First-principles data

SnCdSe$_2$ (space group Pmmn, No. 59); r2SCAN meta-GGA (remark: doubtful: it includes the strain energy of another functional's geometry); E$_{form}$: -0.5 eV/atom
Na$_2$ThSb$_2$ (space group P$\bar{3}$m1, No. 164); DFT (PBEsol); lowest zone-center optical phonon frequency (negative if imaginary): 93.35 cm-1
ZnMoO4 (space group P2/c), -1.5% uniaxial strain along [001]; DFT (PBEsol); lowest zone-center optical phonon frequency (negative if imaginary): 91.89 cm-1
Cd$_2$SeS (space group P3m1, No. 156); HISS; ω$_{max}$(Γ) of the simulation cell: 277.7 cm-1
CsSbO$_2$ (space group C2/c, No. 15); WC; computed bandgap: 2.4 eV
CdI2-type SiS2 (space group P-3m1), +1.5% uniaxial strain along [11-20]; r²SCAN+D3(BJ); cell volume per atom: 18 Å³ per atom; vs lab value: unstrained SiS2 (I-42d): volume 21.34 Å³/atom (diffraction)
AgInGeSe$_4$ (space group I$\bar{4}$, No. 82), uniaxially strained by +0.5% along [001]; DD-r²SCANH; computed bandgap: 2.1 eV; vs lab value: unstrained AgInGeSe4 (tetragonal): band gap 1.58 eV
Sc$_2$Pd$_2$AgAu (space group Amm2, No. 38); PET-MAD-S 1.6 (machine-learned potential); ω$_{max}$(Γ) of the simulation cell: 240.9 cm-1; ΔH$_{mix}$ relative to ScPdAg (I4mm) and ScPdAu (I4mm): -3.901 meV per atom